DFT results

## cubic magnesium sulfide (MgS) in F-43m
HSE06+D3 results
computed least direct gap: 4.73 eV

## zero-dimensional perovskite PbCs4Br6 in R-3c
HSE06 hybrid DFT results
computed least direct gap: 4.80 eV
experimental value: optical gap 3.9 eV (Pb2+ A-band transition energy)

## spinel MoAg2O4, on the r2SCAN structure
PBE0 results
computed least direct gap: 4.33 eV
experimental value: optical gap 3.38 eV (the highest of five samples, the lowest being 3.30 eV, at an unstated temperature, by diffuse reflectance, on a powder)

## orthorhombic cesium zinc tin selenide (Cs2ZnSn3Se8) in P2_12_12_1
rVV10 results
computed least direct gap: 0.78 eV
experimental value: band gap 2.12 eV (orthorhombic)

## Pb5Ge3O11 in P3
HSEsol results
computed least direct gap: 3.56 eV
experimental value: band gap 3.2 eV (single crystal, approximate)

## perovskite ScNdO3, on the r2SCAN structure
CAM-B3LYP results
remark: 4f levels left out
computed least direct gap: 9.37 eV
experimental value: ScNdO3 (Pnma): optical gap 5.52 eV (extrapolated as a direct edge, at an unstated temperature, by spectroscopic ellipsometry, on a film)

## NbI5 in P-1
revPBE results
remark: it relaxed far from the starting structure
computed least direct gap: 1.08 eV

## monoclinic Na2Zn3Se4O12 in C2/c
MS2 results
computed least direct gap: 4.02 eV

## chalcopyrite AlAgSe2
r2SCAN meta-GGA results
computed least direct gap: 1.79 eV
experimental value: band gap 2.55 eV (chalcopyrite)

## CsYTe3O8 in R-3, on the r2SCAN structure
LC-ωPBE results
computed least direct gap: 9.86 eV

## rutile RuO2
PBE0 results
computed least direct gap: 1.50 eV

## chalcopyrite InLiTe2 in I-42d, on the r2SCAN+rVV10 structure
PBE0 results
computed least direct gap: 2.95 eV
experimental value: band gap 1.46 eV (chalcopyrite)

## monoclinic Nb2Cs3AsSe11 in Cc
B3LYP results
computed least direct gap: 2.50 eV

## rhombohedral sodium lutetium sulfide (NaLuS2) in R-3m
AM05 results
computed least direct gap: 3.14 eV

## orthorhombic thallium mercury chloride (TlHgCl3) in Pnma
HSE06, corrected for spin-orbit coupling results
computed least direct gap: 4.06 eV
experimental value: band gap 2.74 eV (single crystal, 292 K, optical absorption edge)

## β-Na2S2
r²SCANh results
computed least direct gap: 2.28 eV

## KAg2SbS4 in I-42m, on the r2SCAN+rVV10 structure
HSE06 hybrid DFT results
computed least direct gap: 2.07 eV

## orthorhombic ZnGeN2
HSE06 hybrid DFT results
computed least direct gap: 3.29 eV
experimental value: band gap 3.3 eV (orthorhombic, direct)

## alpha-MoNa2O4
HSE06 hybrid DFT results
computed least direct gap: 6.15 eV
experimental value: optical gap 4.57 eV (absorption edge from [F(R)hv]^2 plot, UV-Vis diffuse reflectance)

## Tb4GaSbS9 in Aea2, on the r2SCAN structure
PBE0 results
remark: 4f levels left out
computed least direct gap: 3.84 eV
experimental value: band gap 2.44 eV (orthorhombic)

## defect chalcopyrite Ga2HgS4 in I-4
PBE0 results
computed least direct gap: 3.33 eV
experimental value: smallest direct gap 2.84 eV (thiogallate, 300 K, optical)

## orthorhombic PdS2, on the r2SCAN+rVV10 structure
mTASK results
computed least direct gap: 1.31 eV

## α-SnSe
r²SCAN+rVV10, corrected for spin-orbit coupling results
computed least direct gap: 1.10 eV
experimental value: smallest direct gap 1.05 eV (orthorhombic layered Pmcn, 300 K, polarised white-light reflection/transmission)

## tetragonal Bi2O2Se in I4/mmm, on the r2SCAN structure
HSE06 hybrid DFT results
computed least direct gap: 2.13 eV

## zincblende BP in F-43m, on the r2SCAN structure
r²SCAN0 results
computed least direct gap: 5.08 eV
experimental value: BP (F-43m): smallest direct gap 4.25 eV (film, photo- and electroreflectance)

## monoclinic Pr2Te4O11 in C2/c, on the r2SCAN structure
r²SCAN0 results
remark: 4f levels left out
computed least direct gap: 5.86 eV

## monoclinic KAsSe2 in Cc
HSE06 hybrid DFT results
computed least direct gap: 2.49 eV

## rhombohedral Ag5IO6 in R-3c, on the r2SCAN structure
an optimally tuned hybrid with spin-orbit coupling results
computed least direct gap: 2.12 eV
experimental value: band gap 1.4 eV (optical)

## PbBiO2Cl in Cmcm, on the r2SCAN structure
G0W0@r²SCAN results
computed least direct gap: 3.51 eV
experimental value: optical gap 2.45 eV (at an unstated temperature, by diffuse reflectance, on a powder)

## rhombohedral Bi2Te3
HSEsol results
computed least direct gap: 0.74 eV
experimental value: smallest direct gap 0.18 eV

## chalcopyrite ZnSiAs2
r²SCAN0 results
computed least direct gap: 2.55 eV
experimental value: smallest direct gap 2.13 eV (chalcopyrite, 298 K)

## rocksalt EuSe
HSE06 hybrid DFT results
computed least direct gap: 1.26 eV